DFT results

| Crystal | Space group | System | Theory | Mean atomic volume [Å³ per atom] | experiment |
|---|---|---|---|---|---|
| BiNbO4 | I41/amd, tetragonal | - | DFT (r2SCAN) | 15.7 | BiNbO4 (P-1): volume = 13.55 Å³/atom (diffraction) |
| BSe | R-3m, rhombohedral | pressurized to 3 GPa | r2SCAN+D3(BJ) | 15.2 | - |